DFT results

Na₄SrSe₂F₂ (space group No. 123) by HSE06@PBE => theoretical electronic band gap 2.29 eV
Ba₃PbNb₂O₉ (space group No. 194), biaxially strained by -0.5% in the (0001) plane by GGA-PBEsol => strain perpendicular to the (0001) plane 0.479 %
GaAl₄P₄As (space group No. 160), under 8 GPa pressure by r²SCAN => total (electronic + ionic) dielectric constant 9.6
ScPb2NbO6 (space group Amm2) by TPSS (remark: doubtful) => electron effective mass 0.96 m0
AgCdN (space group No. 187) by LDA => min. optical phonon freq. at Γ (imag. as negative) 52.02 1/cm
Ni₄MnCu₃ (space group No. 139) by GGA-PBE => average DOS within approximately ±0.2 eV of the Fermi level 0.965 states/eV per atom, spin polarization near the Fermi level -32.41 %, largest atomic spin magnetic moment 3.257 Bohr magnetons
lithium formate monohydrate (LiCH₃O₃), under 4 GPa pressure by PBE+D3 => theoretical electronic band gap 5.15 eV
RuNiAgAl₂ (space group No. 107) by MACE-MPA-0 (machine-learned potential) => c44 67.88 GPa, Poisson's ratio (Hill) 0.334
K2PdCl6 (space group Fm-3m) by GGA-PBE => birefringence (ne − no) 0.000
SbGaAs₂ (space group No. 160) by GGA-PBE (remark: doubtful: the cell is unstable against strain in DFT) => c11 80.94 GPa, c12 26.00 GPa, c13 8.00 GPa, c33 15.56 GPa, c44 -6.17 GPa
In₂GaYN₄ (space group No. 6), under uniaxial strain of -2% in the [001] direction by GGA-PBEsol => hole effective mass (harmonic mean over directions) 2.111 m0, energy difference ΔE with respect to the unstrained lattice 2.712 meV per atom, uniaxial stress (tension positive) -2.792 GPa
MgGd2Ge2 (space group P4/mbm), +0.5% biaxial strain in the (100) plane by GGA-PBEsol => cell volume per atom 22.4 Å3/atom [lab value: unstrained MgGd2Ge2 (P4/mbm): volume 22.77 Å³/atom (diffraction)]